Calculated properties

Compound & Space group & System & Functional & Remark & Result & measured \\
\hline
AgPdZr & P6_3/mmc & - & SOGGA & - & density of states within about 0.2 eV of the Fermi level 0.704 states/eV per atom & - \\
Cu3Au-type Ir3Nb & - & point defect Ti(Ir), 1 in 24 & r²SCAN+SOC & - & density of states within about 0.4 eV of the Fermi level 0.446 states/eV per atom & - \\
V2Ta3C5 & - & (100) thin film, about 9 Å thick ({211} on the underlying cubic axes), with Nb for the outermost Ta & r2SCAN meta-GGA & - & work function 4.03 eV & - \\
ZnPVO5 & C2/c & point defect v(P)⁰, 32-atom cell & HISS & - & calculated widest gap near the Fermi level 2.028 eV; calculated gap between filled and empty levels 1.415 eV; net spin moment of the cell 3 μB; largest spin moment on one atom 0.796 μB & - \\
NaSi3Ge3 & Cmc2_1 & - & DFT (PBEsol) & doubtful: the k-mesh, or the interpolation on it, may be too coarse & bulk modulus 52 GPa & - \\
delta-gallium monoselenide & P6_3mc & point defect Te(Se) (site 3 of 4), 1 in 24 & rVV10 & - & calculated widest gap near the Fermi level 0.313 eV; calculated gap between filled and empty levels 0.313 eV & GaSe (P63mc): band gap = 3.5 eV (film, 1 layer, 77 K, scanning tunnelling spectroscopy) \\
IrAsTe & P2_13 & point defect V(As)⁰, 48-atom cell, from the pure elements & BEEF-vdW & doubtful: it includes the strain energy of another functional's geometry & formation energy 3.28 eV & - \\
CdCa3O2S2 & Pmm2 & - & HSE06 hybrid DFT & doubtful: the cell and its end members may not have kept one structure & energy of mixing from Ca2OS and Cd2OS in the Pmmn structure -20.72 meV/atom & - \\
SrCaHf2O6 & Imm2 & neutral H interstitial, 30-atom cell & DFT (PBEsol) & - & calculated widest gap near the Fermi level 4.196 eV; calculated gap between filled and empty levels 0.000 eV & - \\
ZnAuRh2Ba4 (11-20) & P-6m2 & 9.0 Å film & DFT-LDA & doubtful: it includes the strain energy of another functional's geometry & surface energy 0.81 J/m² & - \\
Cu2InBi2Se2O4 & I4/mmm & Fe substituting for Bi, 1 in 8 & HSE12 & - & net spin moment of the cell 2.525 μB; largest spin moment on one atom 2.725 μB & - \\
Sc4Fe2Si3Ge & Cm & - & MACE-MPA-0 (machine-learned potential) & - & bulk modulus 105 GPa & - \\
MgAlGaO4 & Cm & - & GW (G₀W₀@HSE06) & - & calculated band gap 6.42 eV & - \\
TiV2WN2 & Imm2 & (010) surface, 8.4 Å film & DFT-LDA & doubtful: it includes the strain energy of another functional's geometry & surface energy 2.44 J/m² & - \\
Sc3AsTe3 (010) & P2_1/m & 3.9 Å film & DFT (PBEsol) & - & electron affinity 4.42 eV & - \\
SnCoFe7Ta3 & R3m & - & PET-OMat-S (machine-learned potential) & - & elastic constant C44 62.85 GPa; highest zone-centre vibration of the computed cell 354.9 cm⁻¹; energy of mixing from Ta3Fe8Sn and Ta3Co8Sn in the R3m structure 4.055 meV/atom; Poisson's ratio (Hill average) 0.280; longitudinal speed of sound in a polycrystal 4.453 km/s; transverse speed of sound in a polycrystal 2.461 km/s & - \\